cubic double perovskite MoO₆Sr₂Zn (uniaxially strained by +1% along [001]) was studied in DFT (PBE), where its mean atomic volume equals 12.9 Å^3/atom. When unstrained MoO6Sr2Zn (I4/m) is measured, the volume is 12.46 Å³/atom (diffraction).
Cd2ZnTe3 (I-4m2) (-3% uniaxial strain along [001], other dimensions held) was studied in bond-order (force field) (remark: without LO-TO splitting), where its ω_max(Γ) equals 242 cm^-1.
C₄Si₃Ta (Pm, monoclinic) was studied in DFT (PBE), where its density of states within about 0.2 eV of the Fermi energy equals 0.220 states/eV per atom.
A two-dimensional (2D) nanosheet of Hf₂S₄Se₂Zr (uniaxial strain ε_xx = +1.6%, x ∥ shortest lattice vector) was studied in r2SCAN meta-GGA, where its ionisation energy equals 6.45 eV.